[MACE-MPA-0 (machine-learned potential)] AlGeTe2 (R-3m): volume = 26 Å³ per atom
[HSE03] Ta8Hg (I4/mmm): volume = 18 Å³ per atom
[r2SCAN] MgZrRhIn (F-43m, #216): volume = 19 Å³ per atom
[LDA] SrCaAuBi (F-43m, #216): volume = 27 Å³ per atom
[vdW-DF-cx] ordered Sc0.25In0.5Al0.25N (R-3m, #166): volume = 11 Å³ per atom
[HSE06] NaAlNH (P63mc): volume = 11 Å³ per atom
[PBEsol] Na2CuAg3Cl6 (C2), -2.4% biaxial strain in the (100) plane (remark: doubtful): volume = 25 Å³ per atom
[PBEsol] ordered Ga0.625Al0.375Sb (R3m, #160): volume = 29 Å³ per atom
[MACE-MPA-0+D3(BJ) (machine-learned potential)] Li2H6PtO6 (P-3, #147), (0001) in-plane biaxial strain of -2.25%: volume = 7 Å³ per atom
[vdW-DF] ordered In0.5Ga0.5Se (P3m1, #156): volume = 31 Å³ per atom
[PBEsol] MgCl2 (I-42d, #122): volume = 31 Å³ per atom; vs experiment: MgCl2 (P-3m1): volume = 22.68 Å³/atom (diffraction)
[HSE06] AgTlGeF6 (P312, #149): volume = 19 Å³ per atom
[PET-OMAD-S (machine-learned potential)] ordered In0.5Al0.5As0.25Sb0.75 (P3m1, #156): volume = 30 Å³ per atom
[r2SCAN] Ti2RuMoC4 (P2/m): volume = 10 Å³ per atom
[PET-OMat-S (machine-learned potential)] MgCdHgZnO4 (Cm): volume = 15 Å³ per atom
[HSE12s+SOC] TaPd5 (Cmmm, #65), (010) in-plane biaxial strain of +2.4%: volume = 15 Å³ per atom
[MACE-MPA-0 (machine-learned potential)] Ba2RuAlO6 (Fm-3m, #225) (remark: not the ground state): volume = 13 Å³ per atom
[r2SCAN+rVV10] ZrMnZn4 (F-43m, #216): volume = 15 Å³ per atom
[PBEsol] NbTiSiGe3 (C2, #5): volume = 15 Å³ per atom
[r2SCAN] Pt4Se3S (I-42m): volume = 21 Å³ per atom
[PBEsol] Zn4AsPN6 (Cm, #8), (010) in-plane biaxial strain of +1%: volume = 11 Å³ per atom
[HSE06] Rb2Cu2HfS4 (C222, #21), under uniaxial strain of -1.5% in the [001] direction: volume = 25 Å³ per atom
[PBEsol] BaS3 (P-42_1m, #113): volume = 24 Å³ per atom; vs experiment: BaS3 (P21212): volume = 24.16 Å³/atom (diffraction)
[r2SCAN] RuSi (P21/c): volume = 13 Å³ per atom